Simulation summary

[r2SCAN meta-GGA] SeTeV6 (R-3, rhombohedral): volume per atom = 13.8 Å³ per atom
[SCAN0] NaNbO3 (Pm-3m, cubic): volume per atom = 12.0 Å³ per atom; vs observed: volume 12.24 Å³/atom (diffraction)
[rMS-RPBEl] face-centered cubic Ir: volume per atom = 14.0 Å³ per atom; vs observed: volume 14.15 Å³/atom (diffraction)
[r2SCAN+rVV10] Se4SnW (C2/m, monoclinic): volume per atom = 24.3 Å³ per atom
[HISS+SOC] B2 RuAl (Pm-3m), -0.8% biaxial strain in the (110) plane: volume per atom = 12.9 Å³ per atom; vs observed: unstrained RuAl (Pm-3m): volume 13.39 Å³/atom (diffraction)
[DFT-LDA] Br6K2LiSc (P4/mcc, tetragonal): volume per atom = 26.9 Å³ per atom
[DFT (PBEsol)] LuNi3Si2 (P6/mmm, hexagonal), under biaxial strain of +1.5% in the (0001) plane: volume per atom = 13.5 Å³ per atom
[r2SCAN meta-GGA] C2CdHf3 (P6_3/mmc, hexagonal), under biaxial strain of +1.6% in the (11-20) plane: volume per atom = 16.2 Å³ per atom
[PET-OMat-S (machine-learned potential)] CuMnZr4 (P4/mmm, tetragonal): volume per atom = 18.9 Å³ per atom
[r2SCAN meta-GGA] Heusler CuNi2Sn, under biaxial strain of -3% in the (111) plane: volume per atom = 12.5 Å³ per atom; vs observed: unstrained CuNi2Sn (Fm-3m): volume 13.05 Å³/atom (diffraction)
[DFT (PBEsol)] Cr5Fe3Mn3Si5 (R3m, rhombohedral), under biaxial strain of +1.5% in the (0001) plane (remark: doubtful): volume per atom = 11.3 Å³ per atom
[DFT (PBEsol)] IrNi3Si5Ti3 (R3m, rhombohedral): volume per atom = 14.6 Å³ per atom
[HSE06 hybrid DFT] C2InPbSc4 (P-6m2, hexagonal): volume per atom = 18.6 Å³ per atom
[DFT (PBEsol)] InSeTl (C2/m, monoclinic): volume per atom = 28.2 Å³ per atom
[DFT (PBEsol)] Ce3Co2Zn2 (C2/m, monoclinic): volume per atom = 19.4 Å³ per atom
[rVV10] C18H10Cl2O2S2 (P-1, triclinic), at a pressure of 1 GPa: volume per atom = 10.4 Å³ per atom; vs observed: C18H10Cl2O2S2 (P-1) at ambient pressure: volume 11.20 Å³/atom (130 K, diffraction)
[PET-OMat-S (machine-learned potential)] Co2FeGa4 (I4/mmm, tetragonal), under biaxial strain of -2.4% in the (001) plane: volume per atom = 13.2 Å³ per atom
[CHGNet 0.3.0 (machine-learned potential)] As2BaMn2 (I4/mmm, tetragonal): volume per atom = 21.6 Å³ per atom
[r2SCAN meta-GGA] InPt2U (I4/mmm, tetragonal), under biaxial strain of +1% in the (001) plane (remark: doubtful): volume per atom = 20.2 Å³ per atom
[MACE-MPA-0 (machine-learned potential)] Ca2LuNi7P3 (I-4m2, tetragonal): volume per atom = 14.9 Å³ per atom
[r2SCAN meta-GGA] As2BiCa4Mg2Sb (Cm, monoclinic), -0.5% uniaxial strain parallel to [001]: volume per atom = 28.3 Å³ per atom
[optPBE-vdW] AuGa (P21/m) (remark: doubtful: it relaxed to a cell whose proportions differ from the given one's by over 8%): volume per atom = 19.2 Å³ per atom; vs observed: AuGa (Pnma): volume 17.14 Å³/atom (diffraction)
[r2SCAN meta-GGA] GaMg2 (P-62m, hexagonal): volume per atom = 19.5 Å³ per atom; vs observed: GaMg2 (P-62c): volume 20.15 Å³/atom (diffraction)
[DFT (PBEsol)] AgMg4Pd2Rh (R-3m, rhombohedral), under biaxial strain of +1% in the (0001) plane: volume per atom = 16.0 Å³ per atom
[HSE06 hybrid DFT] Al3Ga2Sb5 (Cm, monoclinic): volume per atom = 29.2 Å³ per atom
[SevenNet-l3i5 (machine-learned potential)] Ni5Ti (F-43m, cubic): volume per atom = 11.7 Å³ per atom
[MACE-MPA-0 (machine-learned potential)] La2Au4Zn2AlGa (C222): volume per atom = 21.4 Å³ per atom
[DFT (PBEsol)] InSSc2 (R-3m, rhombohedral): volume per atom = 20.2 Å³ per atom
[rev-vdW-DF2] F6PdTa (C2/m, monoclinic): volume per atom = 15.2 Å³ per atom
[DFT (PBEsol)] Co3NbRuTa (R3m, rhombohedral): volume per atom = 12.9 Å³ per atom
[DFT-LDA] Al3As8Ga5 (Cm, monoclinic), at a pressure of 2 GPa: volume per atom = 21.7 Å³ per atom
[HSEsol] NbMo6 (Fmmm): volume per atom = 15.4 Å³ per atom